[hybrid DFT (HSE06)] BaBi2Ca5O6SiSr (Cm): calculated least direct gap = 1.36 eV
[hybrid DFT (HSE06)] InO5TiY (Pnma): calculated least direct gap = 4.61 eV, calculated band gap with spin-orbit coupling = 4.24 eV, density = 5.36 g/cm³, energy above competing phases = 56 meV/atom
[hybrid DFT (HSE06)] C5N10Sr2Y2 (C2/m): calculated least direct gap = 3.33 eV
[hybrid DFT (HSE06)] Ca2O4Ti (Pbca): calculated least direct gap = 3.99 eV
[hybrid DFT (HSE06)] BCl20Cs3Zr7 (R-3c): calculated least direct gap = 1.94 eV
[hybrid DFT (HSE06)] InGa3As4 (P-43m): calculated least direct gap = 1.00 eV, calculated band gap with spin-orbit coupling = 0.88 eV; vs experimental value: In0.25Ga0.75As (alloy, F-43m): band gap 1.18 eV (film, strained on GaAs, optical measurement)
[hybrid DFT (HSE06)] CsNaLu2Te4 (P63/mmc): calculated least direct gap = 2.69 eV, calculated band gap with spin-orbit coupling = 1.57 eV
[hybrid DFT (HSE06)] Gd7O20Ti5 (P1): calculated least direct gap = 2.25 eV, calculated band gap with spin-orbit coupling = 2.25 eV
[hybrid DFT (HSE06)] magnesium zirconate (R3c): calculated least direct gap = 6.53 eV, density = 4.74 g/cm³, energy above competing phases = 42 meV/atom
[hybrid DFT (HSE06)] Na2O7Sn3 (P-1): calculated least direct gap = 4.02 eV, calculated band gap with spin-orbit coupling = 3.91 eV
[hybrid DFT (HSE06)] Be2SeTe (I-42d): calculated least direct gap = 2.93 eV
[hybrid DFT (HSE06)] barium indium tantalate (Fm-3m): calculated least direct gap = 5.93 eV
[DFT (r2SCAN)] C2HfN10Sc6 (C2/m): calculated least direct gap = 1.42 eV
[hybrid DFT (HSE06)] CsCuLa2Se4 (Cmcm): calculated least direct gap = 1.85 eV
[hybrid DFT (HSE06)] CuGeO4Zn (P2_1/c): calculated least direct gap = 3.86 eV, density = 5.64 g/cm³, energy above competing phases = 56 meV/atom
[hybrid DFT (HSE06)] Bi2Cu3LuO3Se3 (Pmmn): calculated least direct gap = 1.85 eV, calculated band gap with spin-orbit coupling = 1.34 eV
[hybrid DFT (HSE06)] scandium oxyhydroxide (I4/m): calculated least direct gap = 4.77 eV
[hybrid DFT (HSE06)] In2Se3 (Cm): calculated least direct gap = 1.60 eV, calculated band gap with spin-orbit coupling = 1.21 eV; vs experimental value: In2Se3 (phase not stated): smallest direct gap 1.42 eV (direct), band gap 1.3 eV (indirect, bulk)
[hybrid DFT (HSE06)] Al3BC (Pnma): calculated least direct gap = 1.31 eV
[hybrid DFT (HSE06)] BiRhS (P2_13): calculated least direct gap = 1.31 eV, calculated band gap with spin-orbit coupling = 0.76 eV
[hybrid DFT (HSE06)] Tb(SH)3 (P63/m) (remark: 4f levels left out): calculated least direct gap = 3.16 eV, calculated band gap with spin-orbit coupling = 3.14 eV
[hybrid DFT (HSE06)] Mg3O10P2Sn (P2_1/c): calculated least direct gap = 5.72 eV, calculated band gap with spin-orbit coupling = 5.62 eV
[r2SCAN+rVV10] B-tantala (C2/c): calculated least direct gap = 3.89 eV; vs experimental value: Ta2O5 (Amm2): band gap 4.0 eV (powder, diffuse reflectance)
[hybrid DFT (HSE06)] Mo2O9Ra3 (R-3c): calculated least direct gap = 4.36 eV, density = 7.65 g/cm³, energy above competing phases = -12 meV/atom
[hybrid DFT (HSE06)] Lu3O12Sb5 (I-43m): calculated least direct gap = 4.24 eV, calculated band gap with spin-orbit coupling = 4.20 eV
[hybrid DFT (HSE06)] BiCs2Cu (Cmcm): calculated least direct gap = 1.34 eV, calculated band gap with spin-orbit coupling = 1.15 eV
[hybrid DFT (HSE06)] Sc2SeTe2 (C2/c): calculated least direct gap = 1.17 eV, calculated band gap with spin-orbit coupling = 0.92 eV
[hybrid DFT (HSE06)] Au2O19Si9 (Cmcm): calculated least direct gap = 4.34 eV, calculated band gap with spin-orbit coupling = 4.07 eV, density = 2.61 g/cm³, energy above competing phases = 50 meV/atom
[hybrid DFT (HSE06)] Ba4BrSbTe2 (I4/mmm): calculated least direct gap = 1.17 eV, calculated band gap with spin-orbit coupling = 1.01 eV
[hybrid DFT (HSE06)] Bi9VO16 (P4/n): calculated least direct gap = 3.84 eV, calculated band gap with spin-orbit coupling = 3.41 eV
[hybrid DFT (HSE06)] CrGeS3SeTl (P-1): calculated least direct gap = 1.72 eV, calculated band gap with spin-orbit coupling = 1.68 eV
[hybrid DFT (HSE06)] O6SnTa2 (C2/c): calculated least direct gap = 3.09 eV